Calculated properties

Sc2CoRh3Sn2 (space group Fmmm); PBEsol+DMFT (remark: doubtful: the result may owe much to the strain of another method's geometry); mass enhancement factor 1.262
Fe2Ir (space group Cmcm), (001) surface, 10.1 Å film; r²SCAN (remark: not the ground state; doubtful: it includes the strain energy of another functional's geometry); specific surface energy 1.3 J/m2
Mg3Pb5S8 (space group Amm2, no. 38), Ga on the Mg site (Ga(Mg)) (site 1 of 2), sublattice concentration 1/6; DFT-LDA (remark: doubtful: it includes the strain energy of another functional's geometry); substitutional energy 2.5 eV
Ag2Br2Cl3Cs3 (space group I4/mmm, no. 139), (100) face, 10.2 Å thick film; HISS; theoretical band gap 4.0 eV
Ag2HgI4 (space group I-42m, no. 121), (101) face, 5.7 Å thick film; GAM; EA 3.8 eV
S5SeSn2Zr (space group Cm, no. 8), Te on the S site (Te(S)) (site 2 of 5), sublattice concentration 1/15; r2SCAN+D3(BJ); a-axis length 13.76 angstrom; lattice constant b 3.706 angstrom; c lattice constant 8.919 angstrom; mean dopant-site bond length (CN = 3) 2.859 angstrom; relative change in volume per atom 2.700 %
post-perovskite CaO3Sn, (110) face, 12.0 Å thick film; GGA-PBEsol; valence band maximum below the vacuum level 5.7 eV; vs measured: CaO3Sn (Pnma): ionisation energy 8.305 eV (film, 12 nm, in situ UPS)
In2STe2 (space group Cm), neutral In vacancy, 35-atom cell, from the pure elements; DFT-LDA (remark: doubtful: it includes the strain energy of another functional's geometry); energy of formation 2.9 eV
LaPdCd (space group P31m), Au substituting for Pd (next to 3 Cd and 6 La), 1 in 9; GGA-PBEsol; electronic DOS in a window of about ±0.4 eV centered on the Fermi energy 0.705 states/eV per atom
Y4InSe3 (space group I4/mmm), neutral In vacancy, 32-atom cell; r²SCAN; electronic DOS in a window of about ±0.4 eV centered on the Fermi energy 0.371 states/eV per atom
Al4Co3Cu (space group P4/mmm, no. 123), (110) face, 8.0 Å thick film; BEEF-vdW; electronic DOS in a window of about ±0.2 eV centered on the Fermi energy 0.621 states/eV per atom
Nb3Pt2Ti4 (space group P-3m1, no. 164), (0001) face, 8.4 Å thick film; GGA-PBEsol; specific surface energy 3.8 J/m2
ordered Sc0.5Al0.5N (space group Pm, no. 6), neutral Al vacancy (V(Al)) (site 1 of 4), periodic cell with 32 atoms; HSE (remark: doubtful); theoretical largest energy gap near the Fermi level 1.510 eV; theoretical energy gap between occupied and unoccupied states 1.510 eV; total magnetization of the cell 1 Bohr magnetons
SbSe2 (space group C2/m), sheet, 4 layers; rVV10; cleavage energy 0.5 J/m2
2H-Se2V; r2SCAN+D3(BJ)-ATM; atomic volume 21 Å^3/atom
Si6TiV2 (space group C222, no. 21); SevenNet-l3i5 (machine-learned potential); heat of formation -0.5 eV per atom
ordered Ta0.8Nb0.2W (space group P4/mmm, no. 123), Hf on the Nb site (Hf(Nb)), sublattice concentration 1/4; r2SCAN+SOC; substitutional energy 0.7 eV
Y6ZnGeN8 (space group P-42m); DD-PBE0; theoretical largest energy gap near the Fermi level 1.498 eV; theoretical energy gap between occupied and unoccupied states 1.498 eV
ordered HfS1.5Se0.5 (space group Pm, no. 6), ultrathin sheet, 2-layer; r2SCAN+D3(BJ); EA 5.1 eV
α-OSn (space group P4/nmm, no. 129), Mo on the Sn site (Mo(Sn)), sublattice concentration 1/16; DFT-LDA (remark: doubtful: differences from other cells or methods may come from unequal k-meshes, smearings or other settings); maximum spin magnetic moment on a single atom 2.481 Bohr magnetons
RbZn4As3 (space group P4/mmm); HSE03; theoretical largest energy gap near the Fermi level 0.545 eV; theoretical energy gap between occupied and unoccupied states 0.545 eV; vs measured: band gap 0.58 eV (polycrystal, Arrhenius fit of intrinsic resistivity above 595 K)
TiCr2, (10-10) film, about 8 Å thick, with Mn for the outermost Cr; optPBE-vdW; work function 4.2 eV
InSn2Zr (space group P4/mmm, no. 123), (110) face, 5.5 Å thick film; GGA-PBEsol; work function 4.3 eV
Cu2HfSe4Tl2 (space group C2/m, no. 12); HSE; theoretical smallest direct gap 1.061 eV